Computed values

Cl6Cs2Ge [Fm-3m], Cl_i defect, in the growth limit that most favours this defect
functional: r2SCAN+rVV10 with HSE06 band edges
formation energy E_f of the defect with charge +1 for a Fermi level at the top of the valence band: 0.46 eV
formation energy E_f of the defect with charge 0 for a Fermi level at the top of the valence band: 2.64 eV
formation energy E_f of the defect with charge -1 for a Fermi level at the top of the valence band: 4.46 eV

Zr2Al4C5 [R-3m]
functional: r2SCAN
volume per atom: 12.0 Å³/atom
experimental value: Zr2Al4C5 (R3m): volume = 11.86 Å³/atom (diffraction)

F6GaLiRb2 (11-20) surface [R-3m], terminated by 2 F, with Rb2LiGaF2 beneath, from the bulk band edges
functional: r2SCAN
ionization energy: 8.86 eV

AlB6O18ScSr6 [R-3], Si_B defect, in the growth limit that most favours this defect
functional: r2SCAN with HSE06 band edges
remark: further charges may be stable
formation energy ΔE_f with the Fermi level at the center of the bandgap: 0.75 eV

Cu2GeS3TeZn (010) surface [Cm], Cu-terminated, with S beneath, from the bulk band edges
functional: r2SCAN
ionization energy: 5.50 eV

In2Te5 [C2/c]
functional: r2SCAN+rVV10
energy cost of exfoliation per unit area (ΔE_exf): 18.7 meV/Å^2
E_exf per atom: 96 meV atom⁻¹
monolayer ionization potential: 5.22 eV

MgGa2O4 [P4122], Mg on Ga's site, site 4b at 0.5 0.24 0
functional: r2SCAN with HSE06 band edges
(-/0) thermodynamic transition level above the valence band edge: 1.44 eV
(-/0) thermodynamic transition level below the conduction band edge: 3.32 eV

As22Ba13Si6Sn8 [I-42m], Vac_As defect, Wyck. 8i, x/a = 0.17, y/b = 0.17, z/c = 0.97
functional: HSE06
remark: further charges may be stable
(-/+) thermodynamic transition level above the valence band edge: 0.87 eV
(-/+) thermodynamic transition level below the conduction band edge: 0.31 eV

skippenite (Bi2Se2Te), Te_Bi defect, in the growth limit that most favours this defect
functional: r2SCAN+rVV10 with HSE06 band edges
formation energy E_f of the defect with charge +1 for a Fermi level at the top of the valence band: -0.04 eV
formation energy E_f of the defect with charge 0 for a Fermi level at the top of the valence band: 0.92 eV
formation energy E_f of the defect with charge -1 for a Fermi level at the top of the valence band: 1.49 eV

diamond (C), B_C–O_C
functional: r2SCAN
(0/+) thermodynamic transition level above the valence band edge: 0.79 eV
(-/0) thermodynamic transition level above the valence band edge: 2.85 eV
(2-/-) thermodynamic transition level above the valence band edge: 4.38 eV

N2SeZr2 [P6_3/mmc], H_i defect
functional: HSE06
remark: further charges may be stable
(-/+) thermodynamic transition level above the valence band edge: 1.12 eV
(-/+) thermodynamic transition level below the conduction band edge: 0.04 eV

Sc0.25V0.75Ni2Sn [Fm-3m], random alloy
functional: r2SCAN
volume per atom: 14.0 Å³/atom